Simulation summary

According to AM05, Hf2ZrTiN4 (Pmmm) has a density of states N(E) averaged over approximately EF ± 0.4 eV of 0.350 states/eV per atom.
According to revPBE+D3(BJ), a (11-20)-oriented Ge3C surface (P3m1, trigonal) (7.2 Å film) has an E_vac − E_CBM of 4.3 eV.
At the DFT-PBE level, a (010)-oriented YScInN3 surface (Imm2, orthorhombic) (4.7 Å film) shows an E_vac − E_VBM of 3.8 eV.
At the DFT-PBE level, ordered Sn0.75Si0.125Ge0.125O2 (Immm, orthorhombic) shows a ΔEf of -1.7 eV atom⁻¹.
According to DFT-PBE, a (100)-oriented Pt2Pd3 surface (C2/m, monoclinic) (4.0 Å film) has a γ_surf of 1.6 J m-2.
At the DFT-PBE level, AgIr (P4/mmm, tetragonal) (remark: doubtful) shows a magnetic moment per atom of 0.0 μB/atom.
According to DFT-HSE06, a (11-20)-oriented 2H-ScCuO2 surface (P63/mmc, hexagonal) (8.1 Å film) has an E_vac − E_VBM of 4.9 eV.
At the PET-OMat-S (machine-learned potential) level, P_As in ordered In0.5Al0.5As0.5Sb0.5 (R3m, rhombohedral) (1 in 7) shows a substitutional energy of 0.1 eV.
At the HSE06@PBE level, a (11-20)-oriented CdHgBeTe3 surface (P3m1, trigonal) (6.7 Å film) shows a calculated Eg of 2.0 eV.
According to vdW-DF-C09, a (10-10)-oriented surface of SnC (tin carbide) (P63mc, hexagonal) (12.3 Å film, hydrogen-capped) has an E_vac − E_CBM of 2.7 eV.
At the DFT-HSE06 level, a (11-20)-oriented Zn2AsBr surface (R3m, rhombohedral) (8.1 Å film) shows a calculated Eg of 2.1 eV.
According to DFT-PBEsol, the (11-20) surface of Bi2Te3-type In2Te3 (R-3m) (4.3 Å film) has an E_vac − E_CBM of 4.3 eV.
According to DFT-PBEsol, the (11-20) surface of wurtzite InSb (P63mc) (6.9 Å film) has a γ_surf of 0.4 J m-2.
At the HSE06@PBE level, HfSiC2 (P63mc, hexagonal) shows a calculated Eg of 1.9 eV.
At the DFT-PBEsol level, the (001) surface of FeVSi2 (P21) (9.1 Å film) (remark: doubtful) shows an electron work function of 4.0 eV.
According to DFT-PBE, Cd substituting for Zn in L12 NbZn3 (Pm-3m) (1 in 24) (remark: doubtful: it includes the strain energy of another functional's geometry) has a substitutional energy of 0.6 eV.
At the DFT-PBE level, a (010)-oriented CoNiGe2 surface (Pmc21, orthorhombic) (17.9 Å film) shows an electron work function of 4.4 eV.
At the revTPSS level, ordered In0.5Ga0.5Se0.5S0.5 (P3m1, trigonal) shows a calculated Eg of 0.8 eV.
At the DFT (LDA) level, a sheet of rhombohedral Bi2Se3 (R-3m) (1 layer) shows an E_vac − E_VBM of 6.1 eV.
At the DFT-PBE level, the (11-20) surface of ZrSiC2 (R3m) (6.6 Å film) shows a calculated smallest direct gap of 0.850 eV.
According to DFT-PBEsol, Zn substituting for Al (site 1 of 3) in GaAlN2 (Cm) (1 in 9) (remark: doubtful) has a total spin moment per cell of 0.180 Bohr magnetons and a highest spin moment of any atom of 0.028 Bohr magnetons.
According to DFT-PBE, ordered Sn0.25Ge0.25Si0.5O2 (C2, monoclinic) has an electron band mass of 0.63 m₀.
According to PBE0, a neutral Mg interstitial in wurtzite MgO (P63mc) (36-atom cell) has a calculated maximum bandgap in the neighbourhood of the Fermi energy of 4.386 eV and a calculated gap between the highest occupied and lowest unoccupied levels of 0.000 eV. Experimentally, undoped MgO (Fm-3m) has a band gap of 7.8 eV.
According to DFT-PBEsol, the (100) surface of LiBe2PbGe (P4/nmm) (7.9 Å film) has a density of states N(E) averaged over approximately EF ± 0.2 eV of 0.176 states/eV per atom.